Calculated properties

* Sc12Co5Te (Immm): r2SCAN volume 20 Å³/atom
* Ba4PdSi3 (Pmm2): r2SCAN volume 32 Å³/atom
* Al5Ge (Cmmm): r2SCAN volume 16 Å³/atom
* Sr2YPaAs4 (P2/m): r2SCAN+rVV10 volume 27 Å³/atom
* RuBi4Br2 (C2/m): r2SCAN+rVV10 volume 31 Å³/atom
* Cl (Cmce): r2SCAN+rVV10 volume 26 Å³/atom; vs observed: volume 29.05 Å³/atom (diffraction)
* Zr2Co3Ru (R-3m): r2SCAN volume 15 Å³/atom
* CaRuCuSi2 (I-4m2): r2SCAN volume 16 Å³/atom
* MnCrS4 (C2/m): r2SCAN+rVV10 volume 18 Å³/atom
* KLiTlI3 (P21/m): r2SCAN+rVV10 volume 41 Å³/atom
* Cs2PuI2Br4 (I4/mmm): r2SCAN+rVV10 volume 40 Å³/atom
* MnTeS4 (P2/m): r2SCAN+rVV10 volume 21 Å³/atom